sphalerite-type cuprous fluoride was studied in HSE06+D3, where its a-axis lattice constant equals 4.810 Å.

mercury(I) sulfate (P2/c) was studied in PBEsol, where its a-axis lattice constant equals 6.248 Å, its b equals 4.511 Å, its unit-cell parameter c equals 8.430 Å and its β equals 92.43 degrees. In the lab, Hg2SO4 (P2/c) shows a = 6.28, b = 4.427, c = 8.367 Å (X-ray diffraction, on the paper's own axes).

lithium metaborate (P21/c) was studied in r2SCAN+D4, where its a-axis lattice constant equals 5.842 Å, its b equals 4.349 Å, its unit-cell parameter c equals 6.327 Å and its β equals 116.02 degrees. In experiments on it, a = 5.853, b = 4.346 Å (monoclinic, infinite BO2 chains, single crystal, P2_1/c setting, single-crystal XRD, on the paper's own axes).

Sr2SnS3F2 (Pnma) was studied in LAK, where its a-axis lattice constant equals 6.024 Å, its b equals 19.005 Å and its unit-cell parameter c equals 6.025 Å. Measurements on Sr2SnS3F2 (Pnma) find a = 5.936, b = 18.842, c = 5.949 Å (diffraction, on the paper's own axes).

Within vdW-DF2, intermetallic YAg2 (I4/mmm) is found to have an a-axis lattice constant of 3.878 Å and a unit-cell parameter c of 9.443 Å. Experimentally, YAg2 (I4/mmm) has a = 3.701, c = 9.201 Å (MoSi2 type).

intermetallic MnGa4 (Im-3m) was studied in r2SCAN, where its a-axis lattice constant equals 5.576 Å. In experiments on it, a = 5.596 Å (cubic PtHg4 type, 300 K, powder X-ray diffraction).

Within HSEsol, rock-salt sodium bromide (Fm-3m) is found to have an a-axis lattice constant of 5.915 Å. As measured, it has a = 5.95 Å (rock salt, X-ray diffraction).

Within PBEsol, BaB6 (Pm-3m) is found to have an a-axis lattice constant of 4.241 Å. Experimentally, it has a = 4.28 Å (CaB6 type, X-ray diffraction).

Within rev-vdW-DF2, ottemannite tin sesquisulfide is found to have an a-axis lattice constant of 8.886 Å, a b of 3.801 Å and a unit-cell parameter c of 14.008 Å. Experiment gives it a = 8.864, b = 3.747, c = 14.02 Å (diffraction, on the paper's own axes).

Within BEEF-vdW, CdCl2-type nickel(II) iodide is found to have an a-axis lattice constant of 4.012 Å and a unit-cell parameter c of 20.959 Å. Experimentally, it has a = 3.927 Å (CdCl2 type).

Within vdW-DF3-opt2, MnP-type nickel monosilicide (Pnma) is found to have an a-axis lattice constant of 5.164 Å, a b of 3.351 Å and a unit-cell parameter c of 5.584 Å. Experimentally, it has a = 5.18, b = 3.34, c = 5.62 Å (diffraction, on the paper's own axes).

Within SCAN, L21 Ru2TiSi is found to have an a-axis lattice constant of 5.941 Å. Measurements on it find a = 5.96 Å (L2_1, powder, XRD Rietveld refinement).

the cesium gadolinium cadmium selenide CsGdCdSe3 (Cmcm) was studied in revPBE, where its a-axis lattice constant equals 4.398 Å, its b equals 16.790 Å and its unit-cell parameter c equals 11.446 Å. When it is measured, a = 4.278, b = 15.832, c = 11.155 Å (153 K, diffraction, on the paper's own axes).

alpha-PdSn2 was studied in HSE06, where its a-axis lattice constant equals 6.500 Å and its unit-cell parameter c equals 24.665 Å. Experiment gives it a = 6.491, c = 24.353 Å (diffraction).

B2 ScCu was studied in r2SCAN+rVV10, where its a-axis lattice constant equals 3.225 Å. In experiments on ScCu (Pm-3m), a = 3.256 Å (diffraction).

cubic perovskite calcium zirconium oxide was studied in r2SCAN0, where its a-axis lattice constant equals 4.091 Å. As measured, CaZrO3 (Pm-3m) has a = 4.02 Å (diffraction).